formula	symmetry	system	method	remark	result	experimental value
monoclinic MgZn$_2$CdTe$_4$	Pm, monoclinic	-	RS-DDH	-	calculated band gap 2.0 eV	-
cubic LiRuGa$_2$	Fm-3m, cubic	-	WC	-	density of states within about 0.2 eV of the Fermi level 0.420 states/eV per atom; mean Fermi velocity 7.084 10⁵ m/s	-
SrInO6I	P312	-	PET-MAD-S 1.6 (machine-learned potential)	-	elastic constant C44 35.19 GPa; Poisson's ratio (Hill average) 0.297; longitudinal speed of sound in a polycrystal 5.145 km/s; transverse speed of sound in a polycrystal 2.763 km/s; elastic Debye temperature 373.4 K	-
potassium rubidium silver antimonide KRb2Ag3Sb2	R-3m, rhombohedral	-	PET-MAD-S 1.6 (machine-learned potential)	-	elastic Debye temperature 110.2 K	-
orthorhombic IrAlO$_4$	Cmmm, orthorhombic	-	WC	-	density of states within about 0.2 eV of the Fermi level 0.397 states/eV per atom	-
SrY2O4	Cmcm	-	HSEsol+SOC	-	calculated smallest direct gap 4.668 eV	SrY2O4 (Pnma): band gap = 6.1 eV (vacuum-ultraviolet reflectance)
Ga3Al2BAs6	P3m1	-	HSE	-	lattice constant a 3.921 Å; lattice constant c 19.29 Å; density 4.679 g/cm³; mean distance to the nearest neighbour 2.357 Å; shortest distance from As to its first shell of neighbours 2.062 Å; longest distance from As to its first shell of neighbours 2.467 Å	-
tetragonal FeZr$_2$	-	-	HSE	-	volume 18 Å³/atom	volume = 19.01 Å³/atom (diffraction)
monoclinic H$_2$Sn$_2$SOI$_2$	Cm, monoclinic	-	r²SCAN	-	mean electronic relative permittivity 5.713; long-wavelength refractive index (mean over directions) 2.390	-
CsK2P	Fm-3m	-	GGA-PBEsol	-	lowest optical phonon at the zone centre (negative if imaginary) 67.97 cm⁻¹; birefringence (extraordinary less ordinary index) 0.000	-
tetragonal NaLi$_2$GaI$_4$	I4/mmm, tetragonal	-	GGA-PBEsol	-	formation energy -1.1 eV/atom	-
monoclinic ordered CdS$_{0.25}$Se$_{0.75}$	Pm, monoclinic	(001)-plane biaxial strain: +0.8%	Stillinger-Weber (force field)	-	energy relative to the unstrained cell 1.254 meV/atom; mean in-plane stress, positive in tension 0.909 GPa	-
tetragonal HfTi$_3$Ga$_4$Sb$_4$	I4mm, tetragonal	-	OFR2	-	formation energy -0.3 eV/atom	-
monoclinic KInS	P2$_1$/m, monoclinic	(001)-plane biaxial strain: +3%	r²SCAN+SOC	-	energy relative to the unstrained cell 3.959 meV/atom; mean in-plane stress, positive in tension 0.676 GPa	-
trigonal InGa$_5$P$_3$Sb$_3$	P3m1, trigonal	-	r²SCAN	without LO-TO splitting	highest zone-center phonon 354 cm-1	-
trigonal In$_2$GeSTe$_2$	P3m1, trigonal	-	GGA-PBEsol	-	volume 26 Å³/atom	-
trigonal BaAl$_2$Ge$_2$O$_8$	P-3, trigonal	-	r²SCAN	doubtful: two programs disagree under PBEsol	mean lattice thermal conductivity at 300 K 3.279 W/(m K); lattice thermal conductivity across the c axis at 300 K 3.778 W/(m K); lattice thermal conductivity along the c axis at 300 K 2.281 W/(m K); mean lattice thermal conductivity at 300 K with a single isotope of each element 3.292 W/(m K)	-
orthorhombic Sc$_4$SeS$_3$Cl$_4$	Fmm2, orthorhombic	-	r²SCAN+D3(BJ)	-	formation energy -2.3 eV/atom	-
orthorhombic InScO$_3$	Imma, orthorhombic	-	MACE-MPA-0 (machine-learned potential)	-	shear modulus (Hill average) 72.58 GPa; Young's modulus (Hill average) 187.2 GPa; Poisson's ratio (Hill average) 0.290; longitudinal speed of sound in a polycrystal 6.713 km/s; transverse speed of sound in a polycrystal 3.653 km/s; elastic Debye temperature 520.2 K	-
orthorhombic MnCoIrSn	Pmmm, orthorhombic	-	GGA-PBEsol	without LO-TO splitting	highest zone-center phonon 248 cm-1	-
tetragonal CuZrGe	I4/mmm, tetragonal	-	r²SCAN	-	density of states within about 0.2 eV of the Fermi level 0.286 states/eV per atom; resistivity times mean free path, ρλ (mean over directions) 18.77 10⁻¹⁶ Ω m²; resistivity times mean free path, ρλ (in the basal plane) 17.29 10⁻¹⁶ Ω m²	-
Hg2Zn4S3Se3	P3m1	-2% uniaxial strain along [0001]	vdW-DF3-opt2	-	volume 23 Å³/atom	-
orthorhombic Al$_2$PAsO$_8$	Cmmm, orthorhombic	+2.4% shear, axes [001] and [100]	PET-MAD-S 1.6 (machine-learned potential)	-	energy relative to the unstrained cell 3.712 meV/atom; shear stress 5.885 GPa	-
tetragonal BaSiCl$_5$F	I4mm, tetragonal	-	LDA	doubtful: the cell and its end members may not have kept one structure	energy of mixing from BaSiF6 and BaSiCl6 in the Fm-3m structure -8.078 meV/atom	-
monoclinic CsK$_2$H$_6$N$_3$	Cm, monoclinic	-	revTPSS	doubtful	hole mass (harmonic mean over directions) 1.649 m_e	-
orthorhombic CuAgGa$_4$As$_2$S$_4$	C222, orthorhombic	-	GGA-PBEsol	-	transverse speed of sound in a polycrystal 2.548 km/s; elastic Debye temperature 309.3 K	-
hexagonal SrPd$_2$In	P6$_3$/mmc, hexagonal	-	r²SCAN	-	formation energy -0.7 eV/atom	-
FeCoS2	P-4m2	-	RPA@PBEsol	doubtful: it includes the strain energy of another functional's geometry	formation energy -0.4 eV/atom	-
cubic Zr$_8$CN	Fm-3m, cubic	-	GGA-PBEsol	-	lowest optical phonon at the zone centre (negative if imaginary) 57.87 cm⁻¹	-
orthorhombic SnGe$_5$	Imm2, orthorhombic	(010)-plane biaxial strain: +3%	r²SCAN	without LO-TO splitting	highest zone-center phonon 269 cm-1	-
MoWFe6Si4	I4/mmm	-	HSE03	-	volume 11 Å³/atom	-
tetragonal Cs$_2$KRbCa$_4$Sb$_4$	I4mm, tetragonal	-1.5% [100] uniaxial strain	HSE	-	calculated smallest direct gap 2.242 eV	-